Formula, Space group, System, measured, Method, Result
orthorhombic ZrTiO4, "Pmn2_1, No. 31", -, "ZrTiO4 (alloy, Pbcn): band gap 3.65 eV (diffuse reflectance at room temperature)", revPBE, calculated smallest direct gap 2.228 eV
tetragonal In5Te3S2, "I4/mmm, No. 139", -1.5% uniaxial strain parallel to [100], -, PET-MAD-S 1.6 (machine-learned potential), volume 27.1 Å³ per atom